Computed values

We ran r²SCAN on AgIn5 intermetallic (Cmmm, no. 65) (-1.6% (100) biaxial strain) and found that its average volume per atom is 24.0 Å³/atom.
When Mn4Fe3Ni intermetallic (I4/mmm, no. 139) is calculated with PBEsol, the Hill-averaged shear modulus GH is 93.28 GPa, the Hill-averaged Young's modulus is 243.7 GPa, the single-crystal elastic constant C11 is 379.7 GPa, the single-crystal elastic constant C12 is 65.88 GPa, the single-crystal elastic constant C13 is 181.4 GPa and the single-crystal elastic constant C33 is 268.0 GPa.
When PbNa2GeO4 (I222, no. 23) (at the lattice parameters of PbAg2GeO4) is calculated with PBEsol, the calculated min. direct gap is 2.890 eV.
We ran r2SCAN+D3(BJ) on Al6TeSe2S3 (P3m1, no. 156) and found that its strong-absorption onset (α = 10 μm⁻¹) is 2.960 eV, its reflectance at 589 nm is 22.48 %, its index of refraction at 589 nm is 2.803, its k at 589 nm is 0.001, its index of refraction at 193 nm is 2.216 and its k at 193 nm is 2.348.
When W2Ir3Ru3 intermetallic (P-3m1, no. 164) is calculated with r²SCAN, the near-Fermi-level density of states (DOS, window half-width ≈ 0.4 eV) is 0.516 states/eV per atom, the Hill-averaged shear modulus GH is 216.6 GPa, the Hill-averaged Young's modulus is 541.5 GPa, the single-crystal elastic constant C11 is 660.3 GPa, the single-crystal elastic constant C12 is 209.7 GPa and the single-crystal elastic constant C13 is 196.4 GPa.
When PdCd intermetallic (Pm-3m, no. 221) is calculated with HSE06, the average volume per atom is 17.2 Å³/atom. When PdCd (P4/mmm) is measured, the volume is 16.64 Å³/atom (diffraction).
When C10H10Br2N2 (P-1, no. 2) (external pressure of 4 GPa) is calculated with LDA, the directional harmonic mean hole mass ⟨1/mh*⟩⁻¹ is 2.023 m0.
We ran PET-MAD-S 1.6 (machine-learned potential) on CsRb3P2Br10 (Pmm2) and found that its average volume per atom is 36.6 Å³/atom.
We ran optB88-vdW on RuRhNi2Cu8 intermetallic (I4/mmm, no. 139) and found that its near-Fermi-level density of states (DOS, window half-width ≈ 0.4 eV) is 0.895 states/eV per atom and its maximum spin magnetic moment on a single atom is 0.338 μ_B.
When TaHfC2 (C2/m) (on the lattice of TaNbC2) is calculated with LAK, the near-Fermi-level density of states (DOS, window half-width ≈ 0.4 eV) is 0.235 states/eV per atom.
We ran PET-MAD-S 1.6 (machine-learned potential) on ZnPb3Se2Te2 (R3m) (remark: without LO-TO splitting) and found that its maximum zone-center phonon frequency (no LO-TO splitting) is 152 cm^-1.
When SrGa4Ge3 (strontium gallium germanide) (P4/mmm, no. 123) is calculated with r²SCAN, the near-Fermi-level density of states (DOS, window half-width ≈ 0.2 eV) is 0.441 states/eV per atom.